Calculated properties

With SevenNet-l3i5 (machine-learned potential), we obtain for Li3MgPd4Zn4 (space group Cm) (remark: without LO-TO splitting) a highest optical phonon frequency at Γ of 398 1/cm.
Calculations on Al2Ti6P (space group P-62m) with PET-OMat-S (machine-learned potential) (remark: without LO-TO splitting) yield a highest optical phonon frequency at Γ of 417 1/cm.
Calculations on Fe7Ni (space group P2/m) with DFT-PBEsol (remark: without LO-TO splitting) yield a highest optical phonon frequency at Γ of 330 1/cm.
Calculations on Al6Co5Ag (space group Cmmm) with DFT-PBEsol (remark: without LO-TO splitting) yield a highest optical phonon frequency at Γ of 390 1/cm.
Calculations on Hg2PbSeTe2 (space group I4/mmm) with MACE-MPA-0 (machine-learned potential) (remark: without LO-TO splitting) yield a highest optical phonon frequency at Γ of 77 1/cm.
Calculations on FeIrNiAl (space group Pmmm) with PET-OMat-S (machine-learned potential) (remark: without LO-TO splitting) yield a highest optical phonon frequency at Γ of 341 1/cm.
With DFT-PBEsol, we obtain for NaHg2GaS4 (space group I-42m) (remark: without LO-TO splitting) a highest optical phonon frequency at Γ of 356 1/cm.
With SevenNet-0 (machine-learned potential), we obtain for Ba6SnO8 (space group Fm-3m) (remark: without LO-TO splitting) a highest optical phonon frequency at Γ of 441 1/cm.
Calculations on NaPb3Ta2O9 (space group P-3m1) with DFT-PBEsol (remark: without LO-TO splitting) yield a highest optical phonon frequency at Γ of 833 1/cm.
With DFT-PBEsol, we obtain for Zn2BeSeTe2 (space group P3m1) (remark: without LO-TO splitting) a highest optical phonon frequency at Γ of 511 1/cm.
With PET-OMat-S (machine-learned potential), we obtain for Cu2CdSnSe4 (copper cadmium tin selenide) (space group Pmm2) (remark: without LO-TO splitting) a highest optical phonon frequency at Γ of 212 1/cm.
Calculations on Mo2WTaS8 (space group P3m1) with rVV10 (remark: without LO-TO splitting) yield a highest optical phonon frequency at Γ of 435 1/cm.
Calculations on AsCl3 (arsenic trichloride) (space group R-3) (at 6 GPa) with HSE06+D3 (remark: without LO-TO splitting) yield a highest optical phonon frequency at Γ of 403 1/cm.
Calculations on CsCl-type CuTi with MACE-MPA-0 (machine-learned potential) (remark: without LO-TO splitting) yield a highest optical phonon frequency at Γ of 180 1/cm.
Calculations on CoRu2Nb (space group Pmm2) with SevenNet-l3i5 (machine-learned potential) (remark: without LO-TO splitting) yield a highest optical phonon frequency at Γ of 242 1/cm.
Calculations on Pd4CuAg (space group C2/m) with PET-OMAD-S (machine-learned potential) (remark: without LO-TO splitting) yield a highest optical phonon frequency at Γ of 223 1/cm.
With rev-vdW-DF2, we obtain for AlGaSe2 (space group P-6m2) (remark: without LO-TO splitting) a highest optical phonon frequency at Γ of 448 1/cm.
With DFT (LDA), we obtain for MoP (molybdenum phosphide) (space group P6_3/mmc) (remark: without LO-TO splitting) a highest optical phonon frequency at Γ of 472 1/cm. When MoP (P-6m2) is measured, the highest zone-centre phonon is 409 cm⁻¹ (single crystal, Raman at room temperature).
With MACE-MPA-0 (machine-learned potential), we obtain for FeRuSc2O6 (space group P4/mmm) (remark: without LO-TO splitting) a highest optical phonon frequency at Γ of 789 1/cm.
With PET-OMat-S (machine-learned potential), we obtain for In2Fe (space group Fddd) (remark: not the ground state; doubtful: it relaxed to a cell whose proportions differ from the given one's by over 8%; without LO-TO splitting) a highest optical phonon frequency at Γ of 219 1/cm.
With DFT-PBEsol, we obtain for HfNa2Cs2S4 (space group C222) (remark: without LO-TO splitting) a highest optical phonon frequency at Γ of 369 1/cm.
Calculations on Fe2NbBa3S9 (space group P-3m1) with PET-OMat-S (machine-learned potential) (remark: without LO-TO splitting) yield a highest optical phonon frequency at Γ of 378 1/cm.
Calculations on C18H10Br2N2O4 (space group P2_1/c) (at 0.5 GPa) with rVV10 (remark: doubtful: the cell's symmetry or starting geometry may have kept it from a lower structure; without LO-TO splitting) yield a highest optical phonon frequency at Γ of 3146 1/cm.
With DFT-PBEsol, we obtain for URbO3Cl (space group P2_1/m) (+2% uniaxial strain along [100]) (remark: without LO-TO splitting) a highest optical phonon frequency at Γ of 817 1/cm.
Calculations on AlGaRh4Sc2 (space group P4/mmm) with DFT-PBEsol (remark: without LO-TO splitting) yield a highest optical phonon frequency at Γ of 365 1/cm.
Calculations on Sc5P4Sb (space group R-3m) with SevenNet-l3i5 (machine-learned potential) (remark: without LO-TO splitting) yield a highest optical phonon frequency at Γ of 301 1/cm.
Calculations on LiO2Br (space group Cmcm) with MACE-MPA-0+D3(BJ) (machine-learned potential) (remark: without LO-TO splitting) yield a highest optical phonon frequency at Γ of 663 1/cm.
Calculations on Mg2SiGeO6 (space group C2/m) with rigid-ion Morse (force field) (remark: without LO-TO splitting) yield a highest optical phonon frequency at Γ of 877 1/cm.
Calculations on IrPt2Cu3 (space group Pmmm) with DFT-HSE06 (remark: without LO-TO splitting) yield a highest optical phonon frequency at Γ of 211 1/cm.
With PET-OMAD-S (machine-learned potential), we obtain for GaIrTiSr (space group F-43m) (remark: without LO-TO splitting) a highest optical phonon frequency at Γ of 212 1/cm.
With DFT-PBEsol, we obtain for HgCoBa2O4 (space group P2/m) (remark: without LO-TO splitting) a highest optical phonon frequency at Γ of 766 1/cm.
Calculations on Cd3HgS2Te2 (space group Pmm2) with DFT-r2SCAN (remark: without LO-TO splitting) yield a highest optical phonon frequency at Γ of 259 1/cm.